Crystal  Space group  Case  measured  Method  Remark  Result
rhombohedral perovskite LaAlO<sub>3</sub>  -  -  band gap = 5.6 eV (single crystal, optical measurement)  HSE06  -  calculated bandgap 5.3 eV
K2Y4Sn2S11  P4/ncc  -  -  r²SCAN+rVV10  -  theoretical density 3.28 g/cm³; decomposition energy (negative if stable) 21 meV atom⁻¹; cohesive energy (E<sub>coh</sub>) 4.87 eV atom⁻¹
Ni2 Si2 Zr1(1 0 5)  I4/mmm, tetragonal  spin-restricted  -  r2SCAN  -  surface energy σ 2.1 J/m²
Al1 Cd1 Mg1 N5 Si2  P2<sub>1</sub>, monoclinic  -  -  DD-RSH-CAM with spin-orbit coupling  -  calculated DD-RSH-CAM minimum direct gap minus fundamental gap 0.37 eV
Ni11Fe2O14  P-1  -  -  r²SCAN+U  -  calculated direct gap E<sub>g</sub>^dir 2.40 eV
As1 B1 O6 Si1(1 0 0)  C2, monoclinic  against: CdTe  -  r²SCAN+rVV10  -  IE (semilocal DFT) 9.86 eV; χ (semilocal DFT) 4.73 eV
Ge2 Hf13 N12  R-3m, rhombohedral  -  -  r2SCAN  -  bulk modulus B<sub>0</sub> 241 GPa
In1 La1 Sb1  P4/nmm, tetragonal  -  -  r²SCAN+rVV10  -  formation energy -1.0 eV atom⁻¹
In1 Mg1 Sb1 Te1  P4<sub>2</sub>/m, tetragonal  -  -  HSE06  -  calculated bandgap 1.7 eV
Al4C3  R-3c  (01-18) surface  -  r2SCAN  may be polar  surface energy σ 1.0 J/m²
CaFe2Sb2(PO4)6  R-3  -  -  r²SCAN+U  -  bulk modulus B<sub>0</sub> 73 GPa
Fe2 In1 Ni1 Te3  C2/m, monoclinic  -  -  r2SCAN  -  theoretical density 6.87 g/cm³; decomposition energy (negative if stable) 113 meV atom⁻¹; cohesive energy (E<sub>coh</sub>) 3.45 eV atom⁻¹; D(E<sub>F</sub>) 0.31 per eV per atom
I3 La2 Li1  I4/mmm, tetragonal  -  -  r²SCAN+rVV10  -  calculated bandgap 0.0 eV
ordered Mg<sub>0.5</sub>Zn<sub>0.5</sub>As<sub>2</sub>  P222<sub>1</sub>, orthorhombic  -  -  r2SCAN  -  theoretical density 4.75 g/cm³; decomposition energy (negative if stable) 59 meV atom⁻¹; cohesive energy (E<sub>coh</sub>) 2.73 eV atom⁻¹
NaBiV2O8  C2/m  -  -  r²SCAN+U  -  formation energy -1.9 eV atom⁻¹
Mo2O3  Pbcn  -  -  HSE06  -  formation energy -1.6 eV atom⁻¹
Ba2 Nb3 O10 Tl1  Amm2, orthorhombic  -  -  r2SCAN  -  theoretical density 6.17 g/cm³; cohesive energy (E<sub>coh</sub>) 6.27 eV atom⁻¹
C2 Tl1 Zr4  P6<sub>3</sub>/mmc, hexagonal  neutral C-site vacancy (VC)  -  r2SCAN  -  vacancy-induced change in total magnetic moment 0.63 μ_B
D03 TaW<sub>3</sub>  -  -  -  r²SCAN+rVV10  -  bulk modulus B<sub>0</sub> 299 GPa
Ta3GaGe4As  C2  -  -  r2SCAN  -  theoretical density 11.24 g/cm³; decomposition energy (negative if stable) 105 meV atom⁻¹; cohesive energy (E<sub>coh</sub>) 5.23 eV atom⁻¹; D(E<sub>F</sub>) 0.39 per eV per atom
Ac2 O4 Sr1  I-42d, tetragonal  -  -  r2SCAN  -  magnetic moment per atom 0.0 μB per atom
Ag2 F2 Nb2 O8 W1  Pc, monoclinic  -  -  r2SCAN  -  theoretical density 6.63 g/cm³; cohesive energy (E<sub>coh</sub>) 5.65 eV atom⁻¹
O2 Zr1  R-3, rhombohedral  -  O2 Zr1 (P21/c): volume = 11.73 Å³/atom (298 K, diffraction)  r2SCAN  -  mean atomic volume 13 Å³/atom
In3 O2 Sc5 Sr2  I4/mmm, tetragonal  -  -  r2SCAN  -  theoretical density 4.80 g/cm³; cohesive energy (E<sub>coh</sub>) 4.48 eV atom⁻¹; D(E<sub>F</sub>) 0.088 per eV per atom